tetragonal HgNbTa₂ (P4/nmm) | r²SCAN | computed band gap: 0.00 eV
tetragonal Co₃FeCe₄Si₄ (P4̄2m) | r²SCAN | energy of formation: -0.60 eV per atom
Sc4Zr6C8SCl3 (P-3m1) | r²SCAN | density: 4.69 g/cm³ | energy above competing phases: 98 meV/atom | cohesive energy: 6.63 eV/atom | states at Fermi level: 0.15 per eV per atom
Li2MnTe2 (P-3m1) | r²SCAN | bulk modulus: 38 GPa
tetragonal Mg₂SrGe₂ (I4/mmm), pair: Ge Mg | PET-MAD, in a cluster expansion on structures that the potential relaxed and DFT didn't | share of antisites at 1000 K by a learned potential's cluster expansion: 0.0 % | ordering energy by a learned potential's cluster expansion: 305 meV per atom
tetragonal NbMnO₅ (P4/n) | HSE | computed band gap: 2.72 eV
Mg2Ge (Pnma) | r²SCAN | bulk modulus: 57 GPa [measured: Mg2Ge (Fm-3m): bulk modulus 54.6 GPa (single crystal, from measured single-crystal elastic constants)]
orthorhombic BeGeP₂ (Pna2₁) | HSE | net moment: 0.00 μB per atom
tetragonal Tl₂TbCa (P4/mmm), (100) surface | RPBE | adsorption energy of whole N2 in RPBE: -0.69 eV
orthorhombic TmTe₂ (Pnnm) | r²SCAN | energy of formation: -1.31 eV per atom
orthorhombic MgRb₂P₂S₆ (Pnnm) | DD-r2SCANH with spin-orbit coupling | excess of the least direct gap over the band gap by DD-r2SCANH: 0.06 eV
InMoO4 (P-3m1) | r²SCAN | density: 4.19 g/cm³ | energy above competing phases: 101 meV/atom | cohesive energy: 5.12 eV/atom
NiIrGe2 (P21/m) | r2SCAN+rVV10 | energy of formation: -0.33 eV per atom
monoclinic VAgTeO₅ (P2₁/c) | r2SCAN+rVV10 | shear modulus: 21 GPa | Young's modulus: 56 GPa
monoclinic ReNbO₆ (P2₁), (001) surface | HSE06, as a correction to r2SCAN+rVV10 | ionisation energy by HSE06: 9.75 eV | electron affinity by HSE06 at the most stable face: 7.03 eV
CuAlSi2P4 (I-4) | r2SCAN+rVV10 | energy of formation: -0.40 eV per atom
cubic RuCoScSi (F4̄3m), compare: mixture | PBEsol against the same mixture relaxed again | energy in PBEsol above the mixture of its competing phases: 20 meV per atom
cubic Sc₂CdTe₄ (Fd3̄m), neutral Cd-site vacancy, Cd-rich | r2SCAN+rVV10 | defect formation energy: 1.78 eV
monoclinic Bi₄LiNa₃O₁₂ (P2₁/m) | r2SCAN+rVV10 | density: 6.72 g/cm³ | cohesive energy: 3.73 eV/atom
AlTa₃C₂ MAX phase, face: (0 0 1) | r2SCAN+rVV10, with faces that a learned potential relaxed and DFT didn't | formation energy of a 5 nm particle, from slabs that a learned potential relaxed and DFT didn't: -0.375 eV per atom
triclinic CuGdGe₂₄Si₃₂P₅H (P1) | r²SCAN | volume: 20.8 Å³ per atom
monoclinic MoTa₂Rb₂TeO₁₂ (C2) | HSE | energy of formation: -2.19 eV per atom
LiAgSiS3 (Cc) | HSE | net moment: 0.00 μB per atom
triclinic V₄Sn₃O₁₆ (P1̄) | HSE | computed band gap: 4.02 eV
triclinic Nb₄CsO₁₀ (P1̄) | r²SCAN (remark: the magnetic order is undecided) | largest atomic moment: 0.11 μB | magnetisation: 0.04 T | size of the spin polarisation at Fermi level: 40 % | lead of parallel spins over the best other order: 3 meV per magnetic atom
monoclinic AgPtO₅As (C2/c) | r2SCANh | energy of formation: -0.78 eV per atom
Mg2ReN3 (P-1), no spin | r²SCAN | energy of formation: -0.66 eV per atom
orthorhombic Ca₂Sr₂Ba₂H₇Cl₄F (Pccm) | r2SCAN+U ΔSCF, scaled to measurement | estimated energy of Ce³⁺'s lowest 4f-5d absorption: 1.88 eV
tetragonal Pd₉Se (P4/nmm) | a learned potential, on slabs that it relaxed and DFT didn't | mean surface energy of the equilibrium shape, from slabs that a learned potential relaxed and DFT didn't: 0.70 J/m² | share of the equilibrium shape on its main form of face, from slabs that a learned potential relaxed and DFT didn't: 74 % | flatness of the equilibrium shape, from slabs that a learned potential relaxed and DFT didn't: 5.3 | elongation of the equilibrium shape, from slabs that a learned potential relaxed and DFT didn't: 1 | sphericity of the equilibrium shape, from slabs that a learned potential relaxed and DFT didn't: 0.60
orthorhombic VTa₂B₄ (Immm), H interstitial | r²SCAN | change of the cell's net moment with one H atom added: 0.00 μB
cubic GeTe₃O₈ (Ia3̄), carriers: electrons | HSE06 with spin-orbit coupling where it matters, at 300 K | density-of-states mass of the electrons in HSE06: 1.06 mₑ
orthorhombic SnAl₇Cu₂₄ (Imm2), (031) surface | r²SCAN | surface energy: 1.47 J/m²